- tetragonal ZrTi3O8 (space group #115), biaxially strained by -2.4% in the (110) plane: rev-vdW-DF2 volume 12.0 Å³/atom
- InGaAl2N4 (space group Pm): PBEsol volume 11.9 Å³/atom
- Sc3HfIr8 (space group R3m): PET-OMat-S (machine-learned potential) volume 16.9 Å³/atom
- AgAuBi2 (space group Immm): PBE volume 26.6 Å³/atom
- rhombohedral aluminum carbide (space group #166), biaxially strained by -1.6% in the (0001) plane: PBE volume 11.3 Å³/atom [experiment: unstrained Al4C3 (R-3m): volume = 11.42 Å³/atom (diffraction)]
- orthorhombic KLiMn2O4 (space group #25): PBEsol volume 12.1 Å³/atom
- monoclinic AgInW2O8 (silver indium tungstate) (space group #13), biaxially strained by -2.4% in the (001) plane: r2SCAN volume 12.3 Å³/atom [experiment: unstrained AgInW2O8 (P2/c): volume = 12.95 Å³/atom (diffraction)]
- SnP3 (space group R-3m): r2SCAN volume 21.3 Å³/atom [experiment: volume = 20.65 Å³/atom (diffraction)]
- trigonal SbBN2 (space group #156), at 4 GPa: PBEsol volume 10.2 Å³/atom
- hexagonal InTe (indium monotelluride) (space group #194): PBE+D3(BJ) volume 35.4 Å³/atom [experiment: InTe (Fm-3m): volume = 29.22 Å³/atom (diffraction)]
- TaNbP2 (space group Imm2), +0.5% uniaxial strain along [100]: MACE-MPA-0 (machine-learned potential) volume 15.5 Å³/atom
- α-PbO2-type tin dioxide (space group #60): optB88-vdW volume 12.6 Å³/atom [experiment: SnO2 (P42/mnm): volume = 11.97 Å³/atom (diffraction)]
- MgZnO2 (space group R3m): PBE volume 12.4 Å³/atom
- orthorhombic Ru3IrO8 (space group #65): PBE volume 10.7 Å³/atom
- monoclinic CaMgO4 (space group #14): PBEsol volume 11.0 Å³/atom
- rhombohedral ZnScAlS4 (space group #160), at 4 GPa: MACE-MPA-0+D3(BJ) (machine-learned potential) volume 19.1 Å³/atom
- orthorhombic TiTaAl4 (space group #38), uniaxial [010] strain of -3%: PET-MAD-S 1.6 (machine-learned potential) volume 15.5 Å³/atom
- c-boron phosphide, uniaxial [110] strain of -3%: PBE volume 11.5 Å³/atom [experiment: unstrained BP (F-43m): volume = 11.68 Å³/atom (diffraction)]
- hexagonal Be (beryllium) (space group #194): PBE volume 8.0 Å³/atom [experiment: volume = 8.11 Å³/atom (diffraction)]
- tetragonal Hf3ZrO8 (space group #111), biaxially strained by -1% in the (001) plane: PBEsol volume 10.7 Å³/atom
- orthorhombic CuSeO4 (copper selenate) (space group #63), uniaxial [100] strain of -0.75%: PBEsol volume 11.9 Å³/atom
- InAlN2 (space group Cm), +3.6% uniaxial strain along [010]: PBE volume 13.4 Å³/atom
- NaPb3 (space group Pm-3m): MACE-MPA-0 (machine-learned potential) volume 29.8 Å³/atom [experiment: volume = 29.13 Å³/atom (diffraction)]
- Zr3Mn8Al (space group Cm): PBE volume 13.9 Å³/atom
- monoclinic GaAl2InO6 (space group #8), biaxially strained by -1% in the (001) plane: PBE volume 10.8 Å³/atom
- orthorhombic InGaTe2 (space group #23): PET-OMat-S (machine-learned potential) volume 31.3 Å³/atom
- tetragonal Sc2GaY2N5 (space group #139), uniaxial [100] strain of +0.5%: PET-MAD-S 1.6 (machine-learned potential) volume 12.6 Å³/atom
- orthorhombic InGaAlP3 (space group #44), biaxially strained by +1% in the (001) plane: revPBE volume 23.4 Å³/atom
- tetragonal MgCdGa (space group #119): SevenNet-0 (machine-learned potential) volume 24.0 Å³/atom
- orthorhombic Ag3Sn, biaxially strained by +1.5% in the (010) plane: PET-MAD-S 1.6 (machine-learned potential) volume 19.1 Å³/atom [experiment: unstrained Ag3Sn (Pmmn): volume = 18.49 Å³/atom (diffraction)]
- orthorhombic ZrGeO4 (zirconium germanate) (space group #65): AM05 volume 11.3 Å³/atom [experiment: ZrGeO4 (I41/a): volume = 10.41 Å³/atom (diffraction)]
- rhombohedral La2ScAlN4 (space group #160): PBEsol volume 13.7 Å³/atom